First-principles data

α-NaVO3 [C2/c]; BEEF-vdW; mean atomic volume: 15.0 Å³/atom; vs measured: NaVO3 (Cc): volume = 13.74 Å³/atom (diffraction)
CoF2 [P4_2/mnm]; PBEsol; computed smallest direct gap: 0.38 eV
ilmenite NiTiO3; PBEsol+U (remark: of the electrons alone, at long wavelengths, on the crystal relaxed again in that, with a U of 6.2 eV on Ni); RI: 2.44; birefringence Δn: 0.193
NaV2O5 [Pmmn]; PBE+D3; formation energy per atom: -2.35 eV per atom
K2Mn(SO4)2·2H2O [P-1]; revTPSS; formation energy per atom: -1.41 eV per atom; vs measured: K2Mn(SO4)2(H2O)2 (phase not stated): formation enthalpy = -743.7 kcal/mol (298 K)
Na3Li(SO4)2·6H2O [R3c]; rVV10; formation energy per atom: -1.43 eV per atom
Ba6SbB3S12 [P2_1/c]; r²SCAN; formation energy per atom: -1.65 eV per atom
honeycomb Li2IrO3; HSE06+D3; computed smallest direct gap: 1.23 eV; vs measured: band gap = 0.34 eV (optical conductivity onset)